Formula	Space group	System	Functional	V/N [A^3/atom]	measured
trigonal Sr₂TiVTe₆	P-3m1	-	MACE-MPA-0 (machine-learned potential)	30.9	-
monoclinic ordered Hf₀.₈₇₅Zr₀.₁₂₅C	C2/m	P = 2.5 GPa	PET-OMat-S (machine-learned potential)	12.5	-
Cu6SbAsSe8	Amm2	-	GGA-PBEsol	21.6	-
Pb3HgSTe3	P3m1	-	PET-OMat-S (machine-learned potential)	40.3	-
trigonal MgPb₂S₂Se	P3m1	-	SevenNet-l3i5 (machine-learned potential)	32.4	-
fcc platinum	-	P = 3 GPa	GFN1-xTB (tight binding)	17.0	Pt (Fm-3m) at ambient pressure: volume = 15.08 Å³/atom (diffraction)
tetragonal Fe₃Co₃Ga₂C	P4mm	-	GGA-PBE	11.3	-
K2PtCl6-type rubidium hafnium chloride	-	-	GGA-PBE	30.6	-